formula & symmetry & system & experiment & method & remark & volume [Å³/atom] \\
\hline
IrRu3 & Imm2 & - & - & PBEsol & - & 13 \\
Ba2LaRuO6 & R-3, #148 & +2% strain applied along the [11-20] axis & unstrained Ba2LaRuO6 (P-1): volume = 15.59 Å³/atom (diffraction) & HSE06 & not the ground state & 16 \\
Hg$_2$STe & P$\bar{4}$m2 & - & - & SCAN+rVV10 & - & 30 \\
RuGa$_2$ & Fddd & - & - & r²SCAN & - & 14 \\
AlB2-type YB$_2$ & - & - & volume = 12.12 Å³/atom (diffraction) & r²SCAN & - & 12 \\
TiPtS$_2$Se$_2$ & P$\bar{3}$m1 & at 4.5 GPa & - & rVV10 & - & 19 \\
Ga$_3$AlPAs$_3$ & Pmm2 & - & - & PBEsol & - & 22 \\
Y$_2$Si$_3$N$_6$ & C2/m & - & - & PET-OMat-S (machine-learned potential) & - & 13 \\
NaMgAt3 & P63/mmc & at 3 GPa & - & r²SCAN & - & 37 \\
GaAl$_2$N$_3$ & Cc & - & - & PET-OMat-S (machine-learned potential) & - & 11 \\
Ag$_4$Cl$_3$Br & I$\bar{4}$2m & - & - & r²SCAN & - & 28 \\
LaNi$_2$Ge$_2$ & I4/mmm & - & - & PBEsol & - & 17 \\
ScInW$_2$O$_8$ & P$\bar{3}$m1 & at 2 GPa & - & r²SCAN & - & 17 \\
TlSe-type InGaSe2 & I4/mcm & - & - & LDA & - & 24 \\
AgHg$_2$GaTe$_4$ & I$\bar{4}$2m & +2.4% biaxial strain in the (001) plane & - & r2SCAN+D3(BJ)-ATM+SOC & - & 33 \\
GdSnO & C2/m & - & - & r²SCAN & - & 21 \\
ZrCuGe & P4/nmm & - & - & SevenNet-l3i5 (machine-learned potential) & - & 17 \\
InAlSe$_2$ & C2/c & - & - & PBEsol & - & 25 \\
BaCd$_2$Ge$_2$ & Fmmm & - & BaCd2Ge2 (I4/mmm): volume = 25.03 Å³/atom (298 K, diffraction) & HSE06 & - & 25 \\
Ge$_3$Si$_7$ & Imm2 & +0.5% uniaxial strain along [010] & - & PBEsol & - & 21 \\
La3LuAg4O4 & I4mm & - & - & SevenNet-l3i5 (machine-learned potential) & - & 21 \\
delafossite AgInO$_2$ & - & - & volume = 14.63 Å³/atom (diffraction) & HSEsol & - & 14 \\
CaPbCdO2ICl & Cm & - & - & MACE-MPA-0+D3(BJ) (machine-learned potential) & - & 23 \\
In$_2$Te$_3$ & R$\bar{3}$c & - & In2Te3 (F-43m): volume = 35.18 Å³/atom (diffraction) & r²SCAN & - & 33 \\